First-principles data

PET-MAD-S 1.6 (machine-learned potential) predicts that the (001) surface plane of NbTa2C3 [I4/mmm, tetragonal] (13.5 Å film) has a surface energy of 1.39 J/m2.
PBEsol predicts that the (100) surface plane of ordered Hf0.5Ti0.5MoSi2 [C2/m, monoclinic] (12.5 Å film) has a surface energy of 2.47 J/m2.
PBEsol predicts that the (11-20) surface plane of KO3Br [R3m, rhombohedral] (8.9 Å film) has an ionization potential of 6.59 eV.
r²SCAN predicts that Sc3GaInN5 [Fmm2] (remark: doubtful) has a hole mass (harmonic mean over directions) of 0.497 m_e.
PBE gives a (001) slab of Ta2HfC3 (about 10 Å thick ({110} on the underlying cubic axes), with W for the outermost Ta) a mean distance to the nearest neighbour of 2.187 Å, a height between the outermost atoms of 8.067 Å and a distance from a replaced site to the nearest atom of the rest of the film of 2.072 Å.
HSE06@PBE gives the (110) surface plane of monoclinic AlGaO3 (11.6 Å film) a calculated band gap of 3.72 eV. In the lab, AlGaO3 (alloy, R-3c) shows a band gap of 6.45 eV (film, XPS energy-loss onset).
rev-vdW-DF2 gives a neutral Te-on-W antisite in WMoTe4 [P-6m2] (24-atom cell, from the pure elements) (remark: doubtful) a formation energy of 2.44 eV.
PBEsol gives the (11-20) surface plane of Zr2CS MAX phase (5.1 Å film) a mean distance to the nearest neighbour of 2.316 Å, a distance between the film's outermost nuclei of 3.812 Å and a shortest distance between two atoms of 2.189 Å.
MS2 gives the (100) surface plane of ordered Ga0.8Al0.2P0.8As0.2 [Imm2, orthorhombic] (3.9 Å film) an electron affinity of 3.66 eV.
r²SCAN+D3(BJ) predicts that Mo3Se5Te [Cm, monoclinic] has a mean spacing of the layers of 6.624 Å.
PBE predicts that a neutral O vacancy in MgO [Fm-3m] (54-atom cell, Mg-rich) (remark: doubtful: it includes the strain energy of another functional's geometry) has a formation energy of 1.61 eV.
PBE predicts that the (100) surface plane of orthorhombic PtSi [Pnma, orthorhombic] (8.4 Å film) has a density of states within about 0.2 eV of the Fermi level of 0.359 states/eV per atom.
HSE06@PBE gives an isolated sheet of ordered Al0.25Ga0.75Te0.25Se0.25S0.5 a calculated band gap of 1.87 eV.
rev-vdW-DF2 gives Ba on the Na site (11-fold site) in Cd2Na5As3 [I4/mmm, tetragonal] (20% Ba) a density of states within about 0.4 eV of the Fermi level of 0.266 states/eV per atom.
LDA predicts that an isolated sheet of 2H-VTe2 [P63/mmc, hexagonal] (1 layer) has a density of states at the Fermi level of 0.361 states/eV per atom, a spin polarisation near the Fermi level of -14.91 % and a largest spin moment on one atom of 0.872 μB.
PBE gives the (010) surface plane of ordered Ta0.25Nb0.75As0.25P0.75 [Cm, monoclinic] (5.0 Å film) a surface energy of 2.52 J/m2.